{"compound": "Ga3AlN4", "space_group": "P-43m", "method": "RPBE", "remark": "without LO-TO splitting", "highest optical phonon frequency at Γ [cm⁻¹]": 671}
{"compound": "ordered Mg0.5Cd0.5Se0.75Te0.25", "space_group": "Pmm2, no. 25", "method": "SevenNet-l3i5 (machine-learned potential)", "remark": "without LO-TO splitting", "highest optical phonon frequency at Γ [cm⁻¹]": 266}
{"compound": "InSbSeTe2", "space_group": "Cm, no. 8", "method": "PET-OMat-S (machine-learned potential)", "remark": "without LO-TO splitting", "highest optical phonon frequency at Γ [cm⁻¹]": 185}
{"compound": "Ti4PtSi3", "space_group": "Pm, no. 6", "method": "SevenNet-l3i5 (machine-learned potential)", "remark": "without LO-TO splitting", "highest optical phonon frequency at Γ [cm⁻¹]": 382}
{"compound": "sulvanite copper niobium sulfide", "system": "+1% uniaxial strain along [001]", "lab value": "unstrained Cu3NbS4 (P-43m): highest zone-centre phonon = 440 cm⁻¹ (infrared reflectivity)", "method": "MACE-MPA-0 (machine-learned potential)", "remark": "without LO-TO splitting", "highest optical phonon frequency at Γ [cm⁻¹]": 408}
{"compound": "LaAu2Si2", "space_group": "I4/mmm, no. 139", "system": "on the lattice of LaCu2Si2", "method": "GGA-PBE", "remark": "without LO-TO splitting", "highest optical phonon frequency at Γ [cm⁻¹]": 530}
{"compound": "indium mononitride", "system": "-2.25% biaxial strain in the (10-10) plane", "lab value": "InN (F-43m): highest zone-centre phonon = 457 cm⁻¹ (film, Raman scattering)", "method": "PET-MAD-S 1.6+D3(BJ) (machine-learned potential)", "remark": "without LO-TO splitting", "highest optical phonon frequency at Γ [cm⁻¹]": 593}
{"compound": "Ga2AlPAs2", "space_group": "I-4m2", "method": "GGA-PBE", "remark": "without LO-TO splitting", "highest optical phonon frequency at Γ [cm⁻¹]": 377}
{"compound": "ordered W0.5Mo0.5", "space_group": "Cmmm, no. 65", "system": "+4.5% biaxial strain in the (010) plane, other dimensions held", "method": "CHGNet 0.3.0 (machine-learned potential)", "remark": "without LO-TO splitting", "highest optical phonon frequency at Γ [cm⁻¹]": 81}
{"compound": "titanium(IV) oxide", "space_group": "P6222, no. 180", "system": "-4.5% biaxial strain in the (11-20) plane", "lab value": "unstrained TiO2 (P42/mnm): highest zone-centre phonon = 828 cm⁻¹ (300 K, polarised Raman)", "method": "GGA-PBEsol", "remark": "without LO-TO splitting", "highest optical phonon frequency at Γ [cm⁻¹]": 1012}
{"compound": "ordered Cs0.5Na0.5Cl0.5I0.5", "space_group": "R3m, no. 160", "method": "GGA-PBE", "remark": "without LO-TO splitting", "highest optical phonon frequency at Γ [cm⁻¹]": 133}
{"compound": "ordered AlAs0.75Sb0.25", "space_group": "Pmm2, no. 25", "method": "LDA", "remark": "without LO-TO splitting", "highest optical phonon frequency at Γ [cm⁻¹]": 380}
{"compound": "epsilon-iron monosilicide", "space_group": "P213, no. 198", "system": "-1% uniaxial strain along [001]", "lab value": "unstrained FeSi (cubic B20, P213): highest zone-centre phonon = 436 cm⁻¹ (Raman scattering)", "method": "SevenNet-0 (machine-learned potential)", "remark": "without LO-TO splitting", "highest optical phonon frequency at Γ [cm⁻¹]": 404}
{"compound": "Li2GeMoO6", "space_group": "R-3, no. 148", "method": "PET-OMat-S (machine-learned potential)", "remark": "without LO-TO splitting", "highest optical phonon frequency at Γ [cm⁻¹]": 822}
{"compound": "rock-salt RbF", "space_group": "Fm-3m", "system": "-1% biaxial strain in the (110) plane", "lab value": "unstrained RbF (Fm-3m): highest zone-centre phonon = 156 cm⁻¹ (far-infrared reflection)", "method": "PET-MAD-S 1.6 (machine-learned potential)", "remark": "without LO-TO splitting", "highest optical phonon frequency at Γ [cm⁻¹]": 175}
{"compound": "ordered Cd0.5Mg0.5Se", "space_group": "P3m1, no. 156", "method": "PET-OMat-S (machine-learned potential)", "remark": "without LO-TO splitting", "highest optical phonon frequency at Γ [cm⁻¹]": 262}